Simulation summary

Task: estimate the PBEsol result for monoclinic intermetallic WCo2 (C2/m, monoclinic) (in the TaCo2 lattice).
Answer: longitudinal sound speed in the polycrystalline material 5.277 km s⁻¹, vt (polycrystal) 2.730 km s⁻¹ and Debye temperature ΘD from the average sound velocity 393.5 K

Q: What does MACE-MPA-0 (machine-learned potential) give for pyrite-type SiO2 (Pa-3, cubic)?
A: The volume per atom is 7.5 Å^3/atom.
In experiments on SiO2 (P3221), the volume is 12.54 Å³/atom (diffraction).